With DFT-r2SCAN, we obtain for rhombohedral Sn7S2Se2Te3 [No. 166] ((0001) plane strained biaxially by +1.2%) a strain normal to the (0001) plane of -1.249 %.
Calculations on orthorhombic HfZr2Pt4Ge4 [No. 71] (under 2 GPa pressure) with DFT-r2SCAN yield a lattice constant a of 4.076 Å, a lattice constant b of 6.869 Å, a lattice constant c of 13.33 Å, a density of 12.74 g/cm³, a mean distance to the nearest neighbour of 2.569 Å and a shortest distance from Zr to its first shell of neighbours of 2.925 Å.
With DFT (LDA), we obtain for tetragonal Pt4Co4Al [No. 139] an elastic constant C13 of 199.0 GPa, an elastic constant C33 of 342.1 GPa, an elastic constant C44 of 160.1 GPa, a largest spin moment on one atom of 1.581 μB, a magnetocrystalline anisotropy (positive for an easy axis) of 0.332 meV/atom and a magnetocrystalline anisotropy per volume (positive for an easy axis) of 4.232 MJ/m³.
Calculations on rhombohedral InGeSb [No. 160] with PET-OMat-S (machine-learned potential) yield an elastic constant C44 of 11.40 GPa, a Poisson's ratio (Hill average) of 0.305, a longitudinal speed of sound in a polycrystal of 2.635 km/s, a transverse speed of sound in a polycrystal of 1.397 km/s and an elastic Debye temperature of 150.4 K.
Calculations on C10H12P2 [P-1] with rVV10 (remark: without LO-TO splitting) yield a highest zone-center phonon of 3105 cm⁻¹.
Calculations on trigonal TlHgSbBr6 [No. 149] with DFT (LDA) yield a hole mass (harmonic mean over directions) of 3.157 m_e.
Measurements on Te (P3221) find a highest zone-centre phonon of 142 cm⁻¹ (crystalline tellurium, Raman scattering). With DFT (LDA), we obtain for trigonal Te [P3221] (remark: without LO-TO splitting) a highest zone-center phonon of 122 cm⁻¹.
With DFT-HSE06, we obtain for trigonal NaAgCdSeS [No. 156] (+1.5% uniaxial strain parallel to [1-100]) a calculated smallest direct gap of 0.687 eV.
Calculations on trigonal Hf4TaS9Te [No. 156] with r²SCAN+D3(BJ) yield a density of states within about 0.4 eV of the Fermi level of 0.255 states/eV per atom.
With DFT (LDA), we obtain for cubic YScZnIn [No. 216] a density of states within about 0.4 eV of the Fermi level of 0.724 states/eV per atom.
Calculations on tetragonal RbKBrI [No. 123] ((110) plane strained biaxially by +1.6%) with DFT-PBEsol yield a strain normal to the (110) plane of -0.373 %.
With DFT-PBEsol, we obtain for Ga2B4AsSb5 [Pmm2] a formation energy of 0.3 eV per atom.
With DFT-PBEsol, we obtain for Sr2BiNbO6 [C2/m] an electron effective mass of 0.47 electron masses.
Calculations on NiZrGeAs [P4/nmm] (+2.25% shear strain between [110] and [001]) with DFT-r2SCAN yield a magnetic moment of 0.1 μB per atom.
With SevenNet-l3i5 (machine-learned potential), we obtain for tetragonal Mg2ZrTiPd4Bi4 [No. 82] a lowest optical phonon at the zone centre (negative if imaginary) of 50.15 cm⁻¹.
With PBEsol+DMFT, we obtain for Ti2Mo2C3N [R-3m] (on the lattice of Ti2Cr2C3N) a largest lasting moment of a d shell in the paramagnet of 0.019 μB, a largest instantaneous moment of a d shell of 1.705 μB and a mass enhancement of the quasiparticles of 1.083.
With MACE-MPA-0 (machine-learned potential), we obtain for tetragonal Ti2TaMo [No. 123] a formation energy of 0.0 eV per atom.
With SevenNet-0+D3(BJ) (machine-learned potential), we obtain for orthorhombic C4H11NO2Se [No. 31] a volume of 9 Å³ per atom.
Calculations on Nb3Co2NiSi3 [P3m1] with LAK (remark: doubtful: it includes the strain energy of another functional's geometry) yield a formation energy of -0.1 eV per atom.
With DFT-PBEsol, we obtain for rhombohedral Mn2Fe3GaS8 [No. 166] a formation energy of -0.5 eV per atom.
With DFT-HSE06, we obtain for trigonal Hf9Cd3CN2 [No. 164] (remark: doubtful: it includes the strain energy of another functional's geometry) a formation energy of -0.6 eV per atom.
Calculations on tetragonal Ir2Cu2Al3 [No. 107] (with the lattice vectors of Co2Cu2Al3) with DFT-HSE06 yield a density of states within about 0.2 eV of the Fermi level of 0.188 states/eV per atom.
With DFT-PBEsol, we obtain for paramelaconite (Cu4O3) ((110) plane strained biaxially by -0.8%) a magnetic moment of 0.1 μB per atom.
In the lab, Ti3NiS6 (R-3) shows a volume of 16.95 Å³/atom (diffraction). Calculations on Ti3NiS6 [R-3] with DFT-PBEsol yield a volume of 16 Å³ per atom.